Simulation summary

Calculations on rhombohedral MgAl2GeO6 (R-3, rhombohedral) with BLYP yield a volume per atom of 10.6 Å³ per atom. Calculations on trigonal Sn2WMoS8 (P3m1, trigonal) (uniaxial strain ε = -0.5% along [1-100]) with MACE-MPA-0+D3(BJ) (machine-learned potential) (remark: doubtful) yield a volume per atom of 19.4 Å³ per atom. With PET-OMAD-S (machine-learned potential), we obtain for trigonal NaLiTa2S4 (P-3m1, trigonal) a volume per atom of 16.3 Å³ per atom. In experiments on C8H8N4O2 (P21/c) at ambient pressure, the volume is 8.95 Å³/atom (100 K, diffraction). With HSE06+D3, we obtain for C8H8N4O2 (P21/c) (at 2 GPa) a volume per atom of 8.1 Å³ per atom. With PET-OMat-S (machine-learned potential), we obtain for orthorhombic ZrSn (Cmcm, orthorhombic) a volume per atom of 23.4 Å³ per atom. Calculations on Co4RuSi5 (P4/m) with PBEsol yield a volume per atom of 10.8 Å³ per atom. Calculations on cubic HfPdAuAl (F-43m, cubic) with HSE06 yield a volume per atom of 17.1 Å³ per atom. With r²SCAN50, we obtain for orthorhombic ordered In0.75Ga0.25As (Amm2, orthorhombic) (+1.5% isotropic strain within the (001) plane) a volume per atom of 27.9 Å³ per atom. With PBEsol, we obtain for orthorhombic Ru2In3Pb (Pmna, orthorhombic) a volume per atom of 21.3 Å³ per atom. With r²SCAN, we obtain for Sr2Ag4Si3 (I-4m2) a volume per atom of 22.2 Å³ per atom. With AM05, we obtain for orthorhombic AgCuAu2Sn2 (Immm, orthorhombic) a volume per atom of 18.9 Å³ per atom. With AM05, we obtain for rhombohedral RbK4CuBi2 (R-3m, rhombohedral) a volume per atom of 38.5 Å³ per atom. Calculations on TaZrW2C4 (P2/m) with HISS yield a volume per atom of 10.8 Å³ per atom. Calculations on trigonal Ti3MoPd2 (P-3m1, trigonal) (pressure: 16 GPa) with PBEsol yield a volume per atom of 14.0 Å³ per atom. With PET-MAD-S 1.6 (machine-learned potential), we obtain for RaSb2O6 (P-31m) (+3% biaxial strain in the (0001) plane) a volume per atom of 16.9 Å³ per atom. Experiment gives NiGa (Pm-3m) a volume of 12.02 Å³/atom (diffraction). Calculations on B2 NiGa (Pm-3m) with PET-OMat-S (machine-learned potential) yield a volume per atom of 12.4 Å³ per atom. Calculations on tetragonal MnFe3Ni12 (P4/mmm, tetragonal) with MEAM (force field) yield a volume per atom of 11.2 Å³ per atom. With r²SCAN+rVV10, we obtain for rhombohedral NiCl3 (nickel trichloride) (R-3, rhombohedral) a volume per atom of 20.5 Å³ per atom. Calculations on In2Te (Cmcm) (at 2 GPa) with r²SCAN yield a volume per atom of 29.0 Å³ per atom. With r²SCAN+D3(BJ), we obtain for triclinic C4H8N10S8 (P-1, triclinic) a volume per atom of 13.5 Å³ per atom. Calculations on orthorhombic NbWMo2Si2Ge6 (Imm2, orthorhombic) with PBEsol yield a volume per atom of 14.7 Å³ per atom. With MS-PBEl, we obtain for cubic HfPdCuIn (F-43m, cubic) a volume per atom of 16.7 Å³ per atom. With r²SCAN+SOC, we obtain for monoclinic La4NbAs2Te (P2/m, monoclinic) a volume per atom of 30.9 Å³ per atom. Calculations on Mg4Bi2O (I4/mmm) with vdW-DF-C09 yield a volume per atom of 20.5 Å³ per atom.